First-principles data

formula	symmetry	system	experimental value	theory	result
Ba<sub>3</sub>B<sub>17</sub>O<sub>4</sub>	Pmn2<sub>1</sub>, No. 31	-	-	DFT-r2SCAN	ΔH<sub>f</sub> -1.15 eV per atom
InMoO3	Cm	-	-	DFT-r2SCAN	ΔH<sub>f</sub> -1.79 eV per atom
Cs2MnH9	P6_3/mmc	-	-	DFT-r2SCAN	elastic shear modulus 7 GPa; E-modulus 19 GPa
Ti7CrC8	Fm-3m	-	-	DFT-r2SCAN	volume per atom 10.0 Å³/atom
V<sub>2</sub>CN	P6<sub>3</sub>/mmc, No. 194	-	-	DFT-r2SCAN	density ρ 6.02 g/cm^3; E<sub>coh</sub> 6.35 eV per atom; D(E<sub>F</sub>) 0.462 per eV per atom
NaMoRe<sub>2</sub>O<sub>6</sub>	P-1, No. 2	without spin polarization	-	DFT-r2SCAN	ΔH<sub>f</sub> -1.77 eV per atom
pyrochlore Y2Hf2O7	Fd-3m	-	-	DFT-r2SCAN	ΔH<sub>f</sub> -3.83 eV per atom
BeW2CN2	R3m	-	-	DFT-r2SCAN	ΔH<sub>f</sub> -0.55 eV per atom
Mg<sub>2</sub>Ta<sub>8</sub>VBe<sub>36</sub>C<sub>28</sub>	P4/mmm, No. 123	-	-	DFT-r2SCAN	magnetization M 0.00 Bohr magnetons per atom
Fe2O3	Pna21	-	Fe2O3 (Pna21): ordered moment = 3.7 μB (nanostructure, for Fe, neutron powder diffraction at 200 K), saturation moment per atom = 0.09378 μB (nanostructure, 5 K, SQUID magnetometry)	r2SCAN+U+rVV10	maximum local magnetic moment 3.89 Bohr magnetons; saturation magnetisation μ_0M_s 0.00 T; lowest energy among non-FM spin configurations, referenced to FM -240 meV per magnetic atom
Y3RuSb6	P21	-	-	r2SCAN+rVV10	D(E<sub>F</sub>) 0.11 per eV per atom
Ti<sub>2</sub>Co<sub>6</sub>NiSi<sub>3</sub>	P-3m1, No. 164	double counting: fixed, bands: pbesol, kelvin: 600	-	PBEsol+DMFT at 600 K with a fixed double counting	relative DMFT spectral weight of the magnetic ions at the poorer gap edge (taken as 0 for no gap or a gap set by a wide band) 0.00 %